Simulation summary

- ordered Hf0.5Zr0.5Se2, atomically thin sheet, uniaxial strain of +3% parallel to the shortest primitive vector, no Poisson relaxation: rVV10 hole effective mass (harmonic mean over directions) 0.160 mₑ
- In2BP3 (space group #156): GGA-PBEsol density of states N(E) averaged over approximately E_F ± 0.2 eV 0.034 states/eV per atom
- TiNaSSe (space group #25), biaxially strained by +1% in the (001) plane: DFT-LDA a-axis lattice constant 3.915 Å, cell length b 3.960 Å, c 6.421 Å, volumetric mass density 3.035 g/cm³, average distance from each atom to its closest neighbor 2.429 Å, minimum first-shell distance around Na 2.680 Å
- PdNaCsI2Br4 (space group #119): r²SCAN average volume per atom 34.8 A^3/atom
- Ti2HfPb3O9 (space group #25): MACE-MPA-0 (machine-learned potential) lowest Γ-point phonon frequency excluding acoustic modes (imaginary reported as negative) 32.50 cm-1
- Ga3P2Sb (space group #156): DFT-LDA (remark: doubtful) G_Hill 42.72 GPa, E_VRH 107.3 GPa, C11 136.2 GPa, C12 46.06 GPa, C13 35.88 GPa, C33 151.0 GPa
- B2 TiCo (space group Pm-3m): GGA-PBEsol (remark: doubtful; without LO-TO splitting) ω_max(Γ) 227 cm-1
- ordered In0.6Ga0.2Al0.2Sb (space group #8), +1.5% strain applied along the [100] axis: GGA-PBE a-axis lattice constant 15.40 Å, cell length b 4.563 Å, c 11.22 Å, volumetric mass density 5.111 g/cm³, average distance from each atom to its closest neighbor 2.758 Å, minimum first-shell distance around Ga 2.717 Å
- hcp Ru (space group P63/mmc), +0.5% biaxial strain in the (0001) plane: PET-OMat-S (machine-learned potential) (remark: without LO-TO splitting) ω_max(Γ) 245 cm-1
- trisodium antimonate (space group #218), biaxially strained by -1% in the (111) plane: PW91 average volume per atom 15.8 A^3/atom [measured: unstrained Na3SbO4 (P2/c): volume = 12.21 Å³/atom (diffraction)]
- ordered W0.5Mo0.5O3 (space group #123): PET-OMAD-S (machine-learned potential) (remark: without LO-TO splitting) ω_max(Γ) 932 cm-1
- L12 Ag3Mg (space group #221): TPSS density of states N(E) averaged over approximately E_F ± 0.2 eV 0.285 states/eV per atom, average Fermi velocity 12.77 10⁵ m/s
- beta-trisilicon tetranitride (space group #176): r2SCAN+rVV10 theoretical E_g (direct) 5.147 eV [measured: Si3N4 (cubic spinel, Fd-3m): band gap = 4.8 eV (powder, soft X-ray absorption and emission spectroscopy)]
- hafnium(II) bromide, atomically thin sheet: DFT-LDA effective mass of electrons 0.32 mₑ
- ordered Ge0.25Si0.75 (space group #12), +1.5% strain applied along the [100] axis: r2SCAN+rVV10 theoretical E_g (direct) 0.958 eV
- PSN (space group #25): GGA-PBEsol formation energy -2.37 eV per atom
- HfZrTi2O8 (space group Cmm2), +1% uniaxial strain along [100]: GGA-PBEsol theoretical bandgap energy 2.34 eV
- Hf3Zr2N5 (space group I4/mmm), +6.75% shear strain between [100] and [001]: r²SCAN theoretical bandgap energy 0.00 eV
- ZnLaPO (space group #129), biaxially strained by +0.5% in the (100) plane: HSE06@PBE theoretical bandgap energy 1.47 eV [measured: unstrained ZnLaPO (P4/nmm): band gap = 1.5 eV (approximate)]
- TaInCa2O6 (space group #123): GGA-PBE (remark: doubtful) effective mass of electrons 0.46 mₑ
- BiInCo4 (space group #187): MACE-MPA-0 (machine-learned potential) bulk modulus 119 GPa
- ordered BaZr0.5Ti0.5O3 (space group #99): GGA-PBE effective mass of electrons 0.65 mₑ
- Pt5Si6 (space group C2/c), at 6 GPa: MACE-MPA-0 (machine-learned potential) average volume per atom 15.5 A^3/atom
- simple cubic elemental tin: rSCAN average volume per atom 28.6 A^3/atom [measured: Sn (I41/amd): volume = 27.05 Å³/atom (diffraction)]
- SnGe3Se8 (space group P-4): PET-MAD-S 1.6 (machine-learned potential) C44 21.06 GPa
- ordered InGa0.5Al0.5Se3 (space group #187): GGA-PBEsol (remark: doubtful) G_Hill 19.37 GPa, E_VRH 52.83 GPa, C11 86.21 GPa, C12 69.22 GPa, C13 37.35 GPa, C33 122.2 GPa
- B2S2Te (space group #109): PET-MAD-S 1.6 (machine-learned potential) average volume per atom 17.0 A^3/atom
- CuNi2Mn (space group #65), ε = +1% along [100], all other strain components zero: DFT-LDA (remark: doubtful) density of states N(E) averaged over approximately E_F ± 0.4 eV 0.886 states/eV per atom
- AsSbSTe2 (space group #160): PET-OMat-S+D3(BJ) (machine-learned potential) G_Hill 21.49 GPa, E_VRH 54.69 GPa, C11 80.22 GPa, C12 24.72 GPa, C13 27.63 GPa, C33 48.96 GPa
- InAl2P3 (space group P3m1), at 2 GPa: HSE theoretical E_g (direct) 2.708 eV
- AlBN2 (space group #156), at p = 4 GPa: GGA-PBE theoretical bandgap energy 4.16 eV
- Zr2CP (space group #123): r²SCAN average volume per atom 15.9 A^3/atom